DFT results

| Crystal | Symmetry | System | Method | Result | experiment |
|---|---|---|---|---|---|
| SnGeSi | C2/m, no. 12 | +0.5% biaxial strain in the (001) plane | PBEsol | density of states within about 0.2 eV of the Fermi level 0.084 states/eV per atom; energy relative to the unstrained cell 0.391 meV/atom; mean in-plane stress, positive in tension 0.591 GPa | - |
| W4Nb | Fmmm, no. 69 | -1% uniaxial strain along [010] | LDA | density of states within about 0.2 eV of the Fermi level 0.420 states/eV per atom | - |
| PbHgSTe | P3m1, no. 156 | - | PBEsol | density of states within about 0.2 eV of the Fermi level 0.049 states/eV per atom | - |
| L10 FePt | P4/mmm | - | r2SCAN | density of states within about 0.2 eV of the Fermi level 0.619 states/eV per atom; mean Fermi velocity 5.351 10⁵ m/s; spin polarisation near the Fermi level -56.43 %; largest spin moment on one atom 3.250 μB | ordered moment 2.8 μB (for Fe, by neutron diffraction, on a bulk sample) |